crystal	space group	system	functional	remark	result	measured
Mg2RuFeO6	R3	R3 order with 23% unlike pairs	rVV10	doubtful: it includes the strain energy of another functional's geometry	energy relative to the R3 order with 100% unlike pairs 47.27 meV/atom	-
Sr2CaSe3	Cmcm	+1.12% shear strain between [001] and [010]	DFT (r2SCAN)	doubtful	mean electron mass 0.55 m_e	-
IrIn2	Fddd	-	DFT (r2SCAN)	-	calculated band gap 0.00 eV	-
RhCo5Ni4	P3m1	-	MS-PBEl	-	calculated band gap 0.00 eV	-
Ta2Cr2AlC3	P6_3/mmc	+1% biaxial strain in the (0001) plane, other dimensions held	DFT-PBEsol	-	net moment 0.25 μB/atom	-
Li2Tl2SiS6	Cc	-	DFT (LDA)	doubtful: it includes the strain energy of another functional's geometry	energy of formation -0.74 eV/atom	-
HgCoC4N4Se4	I-4	-	HISS	-	hole mass (harmonic mean over directions) 3.860 m_e; largest spin moment on one atom 2.622 μB	-
C6H6B2F2O4	P-1	-	rVV10	-	mean electron mass 1.22 m_e	-
α-LiNbWO6	-	-	DFT (r2SCAN)	-	hole mass (harmonic mean over directions) 2.393 m_e; median energy of the optical transitions 6.124 eV	-
Ag3TlZrS4	P-43m	-0.5% biaxial strain in the (001) plane	DFT-PBEsol	-	volume 25.8 Å³/atom	-
CoAu3Al4	P-3m1	-	PET-OMat-S (machine-learned potential)	-	lowest optical phonon at the zone centre (negative if imaginary) 56.09 cm⁻¹	-
ZrTiMoPd	P4mm	-	DFT-PBEsol	-	density of states within about 0.2 eV of the Fermi level 0.657 states/eV per atom; mean Fermi velocity 3.481 10⁵ m/s	-
Mg4CdSnS6	P2/m	-	optB86b-vdW	-	calculated smallest direct gap 2.037 eV	-
MnAlGe	Pmmn	spins 90° spiral	DFT (r2SCAN)	doubtful	energy relative to the parallel start 110.2 meV per Mn atom	-
Ta2MnIr2NiZn2	P-4m2	-	DFT (r2SCAN)	-	volume 14.1 Å³/atom	-
CrNb3C2N2	P3m1	-	GAM	-	density of states within about 0.2 eV of the Fermi level 0.345 states/eV per atom	-
AuAgIn2	P3m1	at 2 GPa	TPSS	-	density of states within about 0.2 eV of the Fermi level 0.340 states/eV per atom	-
thortveitite-type In2Si2O7	-	-4.5% biaxial strain in the (010) plane	AK13	-	mean electron mass 0.48 m_e	-
LaMgAl4	F-43m	-	DFT (LDA)	-	volume 20.0 Å³/atom	-
NbMo3Se7Te	P3m1	+1% biaxial strain in the (0001) plane	GFN1-xTB (tight binding)	-	energy relative to the unstrained cell 1.616 meV/atom; mean in-plane stress, positive in tension 1.314 GPa	-
C10H8Br2Cl2N2Pt	P-1	at 2 GPa	r2SCAN+D3(BJ)	-	volume 11.6 Å³/atom	C10H8Br2Cl2N2Pt (P-1) at ambient pressure: volume 13.07 Å³/atom (150 K, diffraction)
MgTaAu6	P4/mmm	-	DFT-PBEsol	-	elastic constant C33 175.2 GPa; elastic constant C44 49.29 GPa; Poisson's ratio (Hill average) 0.420	-
TaS2	R-3m	at 4 GPa	DFT (LDA)	-	calculated band gap 0.00 eV	-
In4N3P	Cm	+2.4% biaxial strain in the (001) plane, other dimensions held	DFT (r2SCAN)	-	energy relative to the unstrained cell 14.59 meV/atom; mean in-plane stress, positive in tension 5.448 GPa	-